Calculated properties

Crystal  Space group  System  Functional  Remark  Result  measured
SnSi3C2Ge2  Pm  -  DFT (PBE)  -  unit-cell edge length a 5.318 Å; b-axis length 3.061 Å; unit-cell parameter c 8.152 Å; ρ_calc 4.754 g cm⁻³; mean nearest-neighbour (NN) spacing 2.088 Å; β (conventional cell) 101.6 deg  -
trigonal Cu2AlGaO4  P-3m1, trigonal  -  PBE+D4  -  calculated energy band gap 1.31 eV  CuAl0.5Ga0.5O2 (alloy, R-3m): band gap = 2.84 eV (optical absorption)
trigonal NbZr2O6  P-3m1, trigonal  +1% biaxial strain in the (11-20) plane, other dimensions held  DFT (PBE)  -  density of states within about 0.2 eV of the Fermi energy 0.678 states/eV per atom; E_strained − E_unstrained 3.215 meV/atom; average of the two in-plane principal stresses (tension taken as positive) 5.125 GPa  -
Si3GeO8  Pmm2  -  DFT (PBE)  -  average volume per atom 8.5 Å3/atom  -
spinel CdGa2O4  -  +1% uniaxial strain along [110]  DFT (PBE)  -  average volume per atom 11.9 Å3/atom  -
hexagonal Rb3Sb  -  -  DFT (r2SCAN)  without LO-TO splitting  highest optical phonon frequency at Γ 93 cm^-1  -
Mg3SSeTe  P3m1  -  DFT (PBE)  -  hole effective mass m_h* harmonically averaged over directions 0.468 m_0; Hill shear modulus 15.65 GPa; Hill-averaged Young's modulus 41.88 GPa; single-crystal elastic constant C11 68.59 GPa; single-crystal elastic constant C12 31.37 GPa  -
hexagonal TaAsCl  P63mc, hexagonal  -  PBE+D3(BJ)  -  density of states within about 0.4 eV of the Fermi energy 0.563 states/eV per atom; total energy minus that of the P-6m2 configuration in which 33% of pairs are unlike -52.73 meV/atom  -